Simulation summary

Si-XII, biaxially strained by +1% in the (0001) plane / PBEsol / cell volume per atom 18 A^3/atom; vs experiment: unstrained Si (Fd-3m): volume = 20.02 Å³/atom (diffraction)
Bi$_2$YO$_4$Cl (P4/mmm) / r2SCAN / effective mass of electrons 0.28 m0
HfMgK$_2$O$_4$ (C2/m), uniaxial strain ∥ [001]: +2%, transverse dimensions constant / PBEsol / ΔE vs. the undeformed cell 2.589 meV/atom / uniaxial tensile stress (negative in compression) 3.328 GPa
PtNbSe$_4$ (P2/m) / rVV10 / electronic density of states near the Fermi level (within about 0.2 eV) 0.623 states/eV per atom
Al$_2$Cu (I4/mmm) / MACE-MPA-0 (machine-learned potential) / cell volume per atom 15 A^3/atom; vs experiment: Al2Cu (I4/mcm): volume = 14.96 Å³/atom (diffraction)
NiCO3 (R-3c), -1% uniaxial strain along [11-20] / PBEsol (remark: doubtful) / reciprocal of the direction-averaged inverse hole effective mass 3.043 m0
Ge$_2$ZrTiO$_6$ (P4/mmm) / r2SCAN (remark: doubtful) / reciprocal of the direction-averaged inverse hole effective mass 1.569 m0
AlGaAs$_2$ (P3m1), biaxially strained by +1.2% in the (0001) plane / LAK / effective mass of electrons 0.12 m0
AlAu (Pm$\bar{3}$m) / LDA / cell volume per atom 16 A^3/atom
Al2NP (P3m1), +2% biaxial strain in the (11-20) plane / PBE / a 3.527 angstrom / lattice constant c 5.908 angstrom / density 2.628 g/cm^3 / mean distance to the closest neighbouring atom 2.048 angstrom / min. Al–1NN distance 1.926 angstrom / distance from aluminum to the furthest atom in its first coordination sphere 2.128 angstrom
GeS, ultrathin sheet, at the lattice parameters of GeSe / PBEsol / electron affinity χ 3.6 eV
Na3Cl2Br (I4/mmm), +3% biaxial strain in the (110) plane / GW (G0W0 from PBE) / computed E$_g$ 7.3 eV
Bh PtCo, under 4 GPa pressure / PBEsol / electronic density of states near the Fermi level (within about 0.2 eV) 0.941 states/eV per atom / mean Fermi speed 3.833 10⁵ m/s / near-E$_F$ spin polarization -63.03 % / maximum local spin moment 1.965 μB; vs experiment: PtCo (P4/mmm): ordered moment = 1.7 μB (for Co, on a powder)
BiI3 (P-31m) / rev-vdW-DF2 / formation energy from the elements -0.8 eV per atom; vs experiment: BiI3 (R-3): formation enthalpy = -150.7 kJ/mol (298 K)
RbCaF3 (Pm-3m) / TASK / computed E$_g$ 10.4 eV; vs experiment: band gap = 10.8 eV (perovskite, impurity luminescence excitation spectrum)
Ag$_3$InO$_2$ (Cmce) / PBEsol / a 6.272 angstrom / lattice constant b 7.765 angstrom / lattice constant c 9.118 angstrom / density 7.036 g/cm^3 / mean distance to the closest neighbouring atom 2.090 angstrom / min. Ag–1NN distance 2.046 angstrom
MgHgSe$_2$ (P3m1) / PBE+D3 / cell volume per atom 28 A^3/atom
Sn$_2$LaNaO$_6$ (C2/m) / MACE-MPA-0 (machine-learned potential) / formation energy from the elements -2.2 eV per atom
GaAl4P4As (R3m), at 6 GPa / r2SCAN / lowest Γ-point phonon frequency excluding acoustic modes (imaginary reported as negative) 58.32 cm^-1 / ε$_∞$ (isotropic average) 7.797 / n$_{avg}$ (long-wavelength limit, mean over directions) 2.792 / birefringence (n$_e$ − n$_o$) -0.005
WMo3 (P2/m), +1.5% biaxial strain in the (001) plane / SevenNet-l3i5 (machine-learned potential) / cell volume per atom 16 A^3/atom
La$_2$BeAs$_2$Te (P$\bar{6}$m2) / PW91 / formation energy from the elements -0.9 eV per atom
Mn2PdZn (P4/mmm), +2.4% biaxial strain in the (001) plane, other dimensions held / PBE (remark: not the ground state) / electronic density of states near the Fermi level (within about 0.2 eV) 0.600 states/eV per atom / mean Fermi speed 4.849 10⁵ m/s / near-E$_F$ spin polarization -37.69 % / maximum local spin moment 3.759 μB / ΔE vs. the undeformed cell 10.40 meV/atom / mean in-plane stress σ$_∥$ (positive = tensile) 4.622 GPa
PbBr$_2$ (Cmce), biaxially strained by -1% in the (001) plane / rev-vdW-DF2 / cell volume per atom 36 A^3/atom; vs experiment: unstrained PbBr2 (Pnma): volume = 30.32 Å³/atom (diffraction)
Ga$_4$Ni (I4/mmm) / r2SCAN / electronic density of states near the Fermi level (within about 0.4 eV) 0.402 states/eV per atom